DFT results

DFT-PBE run on MnP-type NiSi [Pnma] finished: density of states N(E) averaged over approximately E_F ± 0.4 eV = 0.269 states/eV per atom
DFT-PBEsol run on cubic perovskite RuBaO₃ [Pm3̄m, #221] finished: net spin moment = 0.2 Bohr magnetons per atom [measured: saturation moment per atom = 0.16 μB (3C cubic perovskite)]